Computed values

At the DFT-HSE06 level, TiHfTaGe6 in P2 (4.5 GPa) shows a volume of 15.9 Å³ per atom.

According to DFT-HSE06, MgHgZn2S4 in R3m (+2.4% biaxial strain parallel to (0001)) has a theoretical band gap of 1.92 eV.

According to DD-RSH-CAM, ScSI in R-3m has a theoretical smallest direct gap of 3.409 eV.

At the vdW-DF3-opt2 level, CaBi in P63/mmc (+1.6% biaxial strain in the (0001) plane) shows a volume of 34.9 Å³ per atom.

According to DFT (LDA), SnHfO3 in R3m has a theoretical smallest direct gap of 2.663 eV.

According to WC, ScCo3B2 in P6/mmm ([11-20] axis strained uniaxially by +1%) has a density of states within about 0.2 eV of the Fermi level of 0.513 states/eV per atom.

According to DFT-r2SCAN, InGa3P3Sb in R3m (+0.5% biaxial strain parallel to (0001)) has a volume of 23.9 Å³ per atom.

According to DFT-r2SCAN, Be2Zn3CdSe2Te4 in C2 ([100] axis strained uniaxially by -2%) has an energy relative to the unstrained cell of 1.590 meV/atom and a uniaxial stress, positive in tension of -0.977 GPa.

As measured, PdSe2 (Pbca) has a band gap of 0.4 eV (powder, resistivity). At the DFT-HSE06 level, PdSe2 in P21/c shows a theoretical band gap of 0.00 eV.

At the WC level, full-Heusler TaFe2Al (8 GPa) shows a theoretical smallest direct gap of 0.344 eV.

At the DFT-HSE06 level, Co2TaSi2 in I4/mmm shows a lowest optical phonon at the zone centre (negative if imaginary) of 128.8 cm⁻¹.

In experiments on unstrained Si2N2O (Cmc21), the volume is 11.76 Å³/atom (diffraction). According to OFR2, Si2N2O in Cmc21 (+1.6% biaxial strain parallel to (100)) has a volume of 12.2 Å³ per atom.

At the MS1 level, CsPSSe2 in Immm shows a volume of 36.7 Å³ per atom.

In the lab, VIr3 (Pm-3m) shows a volume of 13.83 Å³/atom (diffraction). At the DFT-PBEsol level, VIr3 in P63/mmc shows a volume of 13.6 Å³ per atom.

At the DFT-r2SCAN level, MoTi2SiC4 in P3m1 shows a volume of 12.3 Å³ per atom.

According to DFT-r2SCAN, TiVCo2Bi2 in P-4m2 (remark: doubtful) has a density of 9.812 g/cm³, a mean distance to the nearest neighbour of 2.593 Å, a lattice constant a of 4.232 Å, a lattice constant c of 5.998 Å and a mean distance from the Bi site to its 4 nearest neighbours of 2.593 Å.

At the PET-MAD-S 1.6 (machine-learned potential) level, Mg3BN3 in P4/mmm (8 GPa) shows a lowest optical phonon at the zone centre (negative if imaginary) of 153.4 cm⁻¹, a mean lattice thermal conductivity at 300 K of 26.95 W/(m K), a lattice thermal conductivity across the c axis at 300 K of 32.12 W/(m K), a lattice thermal conductivity along the c axis at 300 K of 16.60 W/(m K) and a mean lattice thermal conductivity at 300 K with a single isotope of each element of 28.66 W/(m K).

At the DFT (LDA) level, ScPd2Zn2 in P-3m1 shows a density of states within about 0.2 eV of the Fermi level of 0.495 states/eV per atom.

At the DFT-PBEsol level, ScZr2ZnN in P4/mmm shows an elastic constant C33 of 260.9 GPa, an elastic constant C44 of 84.63 GPa, a Poisson's ratio (Hill average) of 0.232, a longitudinal speed of sound in a polycrystal of 6.588 km/s, a transverse speed of sound in a polycrystal of 3.890 km/s and an elastic Debye temperature of 501.5 K.

According to GW (G0W0 from HSE06), Zn3STe2 in Imm2 has a theoretical smallest direct gap of 2.514 eV.

According to DFT-r2SCAN, CaPdNiP2 in I-4m2 ([001] axis strained uniaxially by +2.4%) (remark: without LO-TO splitting) has a top optical phonon of 371 cm⁻¹.

At the r2SCAN+D3(BJ)-ATM level, Ba2Ga2O5 in C2/m shows a mean electron mass of 0.37 electron masses.

At the vdW-DF2 level, Ni6BiSb in Cmmm (remark: doubtful: it relaxed to a cell whose proportions differ from the given one's by over 8%) shows an energy of formation of 0.17 eV per atom.

According to DFT-PBEsol, RbCdTlCl6 in P312 has a lowest optical phonon at the zone centre (negative if imaginary) of 43.06 cm⁻¹, a mean electronic relative permittivity of 3.035 and a long-wavelength refractive index (mean over directions) of 1.742.